Calculated properties

When CrAg<sub>8</sub> (I4/mmm) is calculated with SevenNet-l3i5 (machine-learned potential), the E<sub>form</sub> is 0.09 eV/atom. When CdZn<sub>5</sub>S<sub>4</sub>Se<sub>2</sub> (P3m1) (+2.25% shear deformation between [0001] and [11-20]) is calculated with DD-PBE0, the computed band gap is 2.63 eV. In the lab, ZnS (R3m) shows a volume of 19.85 Å³/atom (15-layer polytype, diffraction). We ran PET-OMat-S+D3(BJ) (machine-learned potential) on 15R-ZnS (R3m) and found that its cell volume per atom is 19.5 Å^3/atom. We ran DFT (r2SCAN) on MgZnTiSnO6 (R3) (remark: doubtful) and found that its electron effective mass m* is 1.11 m₀. When TeP<sub>2</sub>O<sub>6</sub>F<sub>2</sub> (P-3) ((0001) biaxial strain, ε = +0.5%) is calculated with r²SCAN+D4, the computed smallest valence-to-conduction band gap at the same k-point is 4.263 eV. We ran DFT (r2SCAN) on FeCu<sub>2</sub>Ga<sub>4</sub> (I4/mmm) (remark: doubtful: a missing or small moment may come from starting with too little spin, or none) and found that its softest optical mode frequency at q = 0 (negative if unstable) is 74.08 cm^-1. When Cs<sub>2</sub>KZrOH<sub>5</sub> (I4mm) (uniaxially strained by -0.5% along [100]) is calculated with GLLB-SC, the computed band gap is 4.63 eV. When Ca2Ag5AuGa4 (Immm) is calculated with DFT (r2SCAN), the cell volume per atom is 19.4 Å^3/atom. We ran DFT (r2SCAN) on CaPdAuAg (I-4m2) and found that its E<sub>form</sub> is -0.49 eV/atom. When WHfSi<sub>2</sub> (Imm2) is calculated with rMS-RPBEl, the cell volume per atom is 16.0 Å^3/atom. We ran DFT (r2SCAN) on Sn<sub>5</sub>Se<sub>4</sub>Te (Immm) and found that its softest optical mode frequency at q = 0 (negative if unstable) is -65.86 cm^-1. We ran hybrid DFT (HSE06) on Ca<sub>2</sub>ZnO<sub>3</sub> (Immm) and found that its computed smallest valence-to-conduction band gap at the same k-point is 2.717 eV. When Ir<sub>2</sub>Si<sub>3</sub>Ge (Pm) is calculated with DFT (r2SCAN), the cell volume per atom is 16.0 Å^3/atom. Experimentally, CaGe2Zn2 (I4/mmm) has a volume of 19.23 Å³/atom (diffraction). When CaGe<sub>2</sub>Zn<sub>2</sub> (I4/mmm) is calculated with DFT (PBEsol), the cell volume per atom is 18.9 Å^3/atom. Experiment gives SrCu2Sn2 (C2/m) a = 11.197, b = 4.322, c = 4.859 Å (single crystal, diffraction, on the paper's own axes). We ran DFT (r2SCAN) on SrCu2Sn2 (C2/m) (+1% uniaxial strain along [001]) and found that its unit-cell edge length a is 11.24 Å, its lattice parameter b is 4.307 Å, its cell length c is 4.883 Å, its density is 6.687 g/cm³, its average distance from each atom to its closest neighbor is 2.718 Å and its shortest Sr–neighbor distance in the first coordination shell is 3.187 Å. When W<sub>2</sub>CrFe (Fm-3m) (constrained to the Ta<sub>2</sub>CrFe lattice) is calculated with WC (remark: doubtful: the run may have ended in a false, metastable or unconverged electronic or spin state), the D(E) averaged from about 0.2 eV below to about 0.2 eV above E<sub>F</sub> is 1.631 states/eV per atom. When NbV<sub>5</sub>In<sub>2</sub> (I4/mmm) is calculated with MACE-MPA-0 (machine-learned potential), the E<sub>form</sub> is 0.05 eV/atom. When Si2Sn (P4/nmm) is calculated with hybrid DFT (HSE06), the D(E) averaged from about 0.2 eV below to about 0.2 eV above E<sub>F</sub> is 0.173 states/eV per atom. When CaIr<sub>2</sub>O<sub>6</sub> (P-31m) is calculated with DFT (PBEsol) (remark: doubtful), the cell volume per atom is 12.8 Å^3/atom. When Pd<sub>3</sub>Ag<sub>2</sub>Sn (P2/m) is calculated with DFT (PBEsol), the cell volume per atom is 16.1 Å^3/atom. When TaRuSb (F-43m) (+3.6% uniaxial strain along [001]) is calculated with PET-OMAD-S (machine-learned potential), the total energy per atom referenced to zero strain is 12.24 meV atom⁻¹ and the longitudinal stress in uniaxial tension (+) or compression (−) is 5.906 GPa. When Sr<sub>4</sub>SSe<sub>3</sub> (Cmmm) (constrained to the Ba<sub>4</sub>SSe<sub>3</sub> lattice) is calculated with DFT (PBEsol) (remark: without LO-TO splitting), the maximum zone-center phonon frequency (no LO-TO splitting) is 152 cm^-1. We ran HISS on Sr2NbO4 (I4/mmm) (at 5 GPa) and found that its computed band gap is 0.00 eV. When Nb4AlC2P (P-6m2) is calculated with DFT (r2SCAN), the E<sub>form</sub> is -0.76 eV/atom. We ran r²SCAN+rVV10 on ScCo<sub>3</sub>B<sub>2</sub> (P6/mmm) and found that its D(E) averaged from about 0.2 eV below to about 0.2 eV above E<sub>F</sub> is 0.498 states/eV per atom. We ran PET-MAD-S 1.6 (machine-learned potential) on Ti<sub>6</sub>Ga<sub>2</sub>C (P4/mmm) (uniaxially strained by -2% along [001]) (remark: without LO-TO splitting) and found that its maximum zone-center phonon frequency (no LO-TO splitting) is 694 cm^-1. When Ni2Al3 (I4/mmm) is calculated with mBEEF, the D(E) averaged from about 0.4 eV below to about 0.4 eV above E<sub>F</sub> is 0.255 states/eV per atom. In the lab, MgZn3Te4 (alloy, F-43m) shows a band gap of 2.4 eV (UV-vis-NIR transmittance). When MgZn3Te4 (P-4m2) is calculated with DFT (PBEsol), the computed smallest valence-to-conduction band gap at the same k-point is 1.394 eV. We ran DFT (r2SCAN) on HfTaNb<sub>2</sub>Ge<sub>2</sub> (I4mm) and found that its E<sub>form</sub> is -0.52 eV/atom. We ran hybrid DFT (HSE06) on AgLuZn (P-62m) and found that its cell volume per atom is 20.2 Å^3/atom. We ran DFT (r2SCAN) on Sr<sub>4</sub>MnPdO<sub>6</sub> (C2/m) and found that its computed band gap is 0.00 eV. In the lab, CdS (P63mc) shows a band gap of 2.42 eV. We ran SCAN0 on rock-salt CdS (Fm-3m) and found that its computed band gap is 2.13 eV.